{"compound": "CaSnSiO5", "space_group": "C2/c", "method": "revPBE", "lattice parameter along the a axis [Å]": 6.879, "b [Å]": 9.023, "lattice parameter c [Å]": 7.330, "angle between the a and c axes [degrees]": 113.89, "observed": "a = 6.668 Å (X-ray diffraction, on the paper's own axes)"}
{"compound": "AlB2-type lutetium diboride", "method": "r2SCAN+D3", "lattice parameter along the a axis [Å]": 3.217, "lattice parameter c [Å]": 3.674, "observed": "a = 3.244 Å (AlB2 type)"}